We ran HSEsol on an ultrathin sheet of PtS2 (R-3m, No. 166) (2 layers) and found that its calculated band gap is 2.09 eV. Experiment gives PtS2 (1T layered, P-3m1) a band gap of 1.03 eV (few layers, film, 3.8 nm, 77 K, STS).